First-principles data

At the PET-OMAD-S+D3(BJ) (machine-learned potential) level, a sheet of 3R-MoSe2 in R3m (3 layers) shows a cleaving energy of 0.89 J/m^2.

At the HSEsol level, TiZrSn2S8 in C2/m (remark: doubtful: it includes the strain energy of another functional's geometry) shows a ΔE_mix vs. R-3m TiSn3S8 and R-3m TiZr3S8 of 30.46 meV atom⁻¹.

At the PET-MAD-S 1.6 (machine-learned potential) level, the (110) surface of niobium phosphide (NbP) in I41md (film 10.5 angstroms in thickness) shows a specific surface energy of 2.21 J/m^2.

At the SevenNet-l3i5 (machine-learned potential) level, a (100)-oriented ordered ZnS0.8Te0.2 surface in I-4m2 (film 7.9 angstroms in thickness) shows a specific surface energy of 0.33 J/m^2.

At the DFT (PBE) level, a (100)-oriented ordered Ta0.5Nb0.5C surface in C2/m (film 9.0 angstroms in thickness) (remark: doubtful) shows a D(E) averaged from about 0.2 eV below to about 0.2 eV above EF of 0.348 states/eV per atom.

According to DFT (PBE), CdMgZn2O4 in Pm has a hole effective mass (harmonic mean over directions) of 0.587 m0.

At the DFT-LDA level, Br2 Nb1 S1 Se1 in P-1 (remark: doubtful: it includes the strain energy of another functional's geometry) shows an enthalpy of formation of -1.13 eV/atom.

According to CHGNet 0.3.0+D3(BJ) (machine-learned potential), ordered WSe1.5S0.5 in Cm has a cell volume per atom of 19.3 A^3/atom.

In experiments on SiSe2 (Ibam), a = 5.76, b = 6.03, c = 9.76 Å (diffraction, on the paper's own axes). According to PBE+D3(BJ), SiSe2 in Ibam has a unit cell dimension a of 5.859 angstrom, a unit-cell parameter b of 9.485 angstrom and a length of lattice vector c of 5.838 angstrom.

At the HSE06 hybrid DFT level, a (100)-oriented ordered InTe0.5S0.5 surface in Pmn21 (film 6.3 angstroms in thickness) (remark: doubtful: the step to a band edge, which was taken from another method's bands, may not hold here) shows a calculated smallest valence-to-conduction band gap at the same k-point of 0.803 eV.

According to PBE+D3, a (11-20)-oriented Bi1 Sb3 surface in R3m (film 4.4 angstroms in thickness) (remark: doubtful: it includes the strain energy of another functional's geometry) has a specific surface energy of 0.44 J/m^2.

According to DFT (PBE), a (110) film of cobalt disilicide (CoSi2) (about 10 Å thick, with nickel in place of the outermost cobalt) has a work function of 4.72 eV.

As measured, WS2 (R3m) has an ionisation energy of 5.74 eV (film, 1 layer). At the HSE06 hybrid DFT level, a sheet of tungsten disulphide (WS2) in P63/mmc (layer number N = 1) shows an E_vac − E_VBM of 6.05 eV.

At the MACE-MPA-0 (machine-learned potential) level, CsK2Na in P4/mmm shows an enthalpy of formation of 0.02 eV/atom.

At the DFT (PBE) level, O8 Si3 Zr1 in P2/m shows a cell volume per atom of 9.2 A^3/atom.

According to r2SCAN+D3(BJ), a neutral F interstitial defect in Mo1 S2 Se2 Ti1 in P3m1 (24 atoms per supercell) has a largest displacement magnitude among host-lattice atoms of 0.751 angstrom.

At the HSE06 hybrid DFT level, the (11-20) surface of CdZnS2 in R3m (5.9 Å film) shows a conduction band minimum below the vacuum level of 3.47 eV.

At the DFT (PBEsol) level, a Pb substitutional (site 2 of 2) in dhcp elemental silver (site fraction 1/36) shows a D(E) averaged from about 0.4 eV below to about 0.4 eV above EF of 0.259 states/eV per atom.

According to HSE06@PBE, a (010)-oriented ordered In0.25Al0.75As surface in Cm (film 10.2 angstroms in thickness) has an E_vac − E_VBM of 5.61 eV.

At the r2SCAN meta-GGA level, a neutral Mg vacancy defect in ordered Mg0.2Zn0.8O in R-3m (40 atoms per supercell) shows an average outward displacement of the defect's nearest neighbors of 0.148 angstrom and a largest displacement magnitude among host-lattice atoms of 0.151 angstrom.

At the DFT (PBE) level, a (11-20)-oriented Al1 Ga1 N3 Sc1 surface in P3m1 (film 4.8 angstroms in thickness) shows an E_vac − E_VBM of 4.45 eV.

According to r2SCAN meta-GGA, a F-for-N substitution (site 3 of 3) in C1 N2 Ti3 in P-1 (site fraction 1/12) has a unit cell dimension a of 4.281 angstrom, a unit-cell parameter b of 5.244 angstrom, a length of lattice vector c of 6.049 angstrom, a ⟨d⟩ from the doped site to its 6 NNs of 2.319 angstrom and a lattice volume change on a per-atom basis of 1.270 %.

According to r2SCAN+D3(BJ), ordered Hf0.8Zr0.2Se2 in C2/m (remark: doubtful) has a hole effective mass (harmonic mean over directions) of 0.551 m0.

According to optB88-vdW, ordered Sc3Ga0.5Al0.5C in P4/mmm (remark: doubtful: the average over energy may be far from the value at the Fermi level itself, and can even change the other way) has a D(E) averaged from about 0.4 eV below to about 0.4 eV above EF of 0.322 states/eV per atom.

At the DFT (PBEsol) level, a sheet of S1 Sb6 Se4 Te4 shows a calculated largest spacing between adjacent energy levels near the Fermi level of 0.642 eV and a calculated gap between the highest occupied and lowest unoccupied levels of 0.642 eV.

According to HSE06+D3(BJ), a (11-20)-oriented Hg3 S1 Te2 surface in P3m1 (film 8.9 angstroms in thickness) (remark: doubtful: the cells may differ in a second way, such as a distortion that only some of them made, so their differences needn't come from the stated change) has a calculated bandgap of 1.36 eV.

According to DFT-LDA, Br6 Pb1 Zr1 in P312 (remark: doubtful: it includes the strain energy of another functional's geometry) has an enthalpy of formation of -1.52 eV/atom.

At the DFT (PBE) level, a (11-20)-oriented ordered In0.5Ga0.25Al0.25N surface in P3m1 (film 8.4 angstroms in thickness) shows a specific surface energy of 1.24 J/m^2.

At the DFT (PBE) level, a neutral C interstitial in TaWMoN3 in P3m1 (24-atom cell, from the pure elements) (remark: doubtful: it includes the strain energy of another functional's geometry) shows an energy of formation of 4.28 eV.

At the DFT (PBEsol) level, a neutral Fe vacancy defect in B2 Fe1 Ni1 in I-4m2 (32 atoms per supercell) shows a D(E) averaged from about 0.4 eV below to about 0.4 eV above EF of 0.491 states/eV per atom, a spin polarization P close to the Fermi level of -23.54 %, a total magnetic moment per cell of 5.293 Bohr magnetons and a highest spin moment of any atom of 0.900 Bohr magnetons.

At the PBE+D3(BJ) level, a sheet of Mo4Se7S in R3m (2 layers) (remark: doubtful) shows a conduction band minimum below the vacuum level of 3.84 eV.

According to DFT (PBEsol), a sheet of Se2 Te2 Ti1 W1 has a work function of 4.94 eV.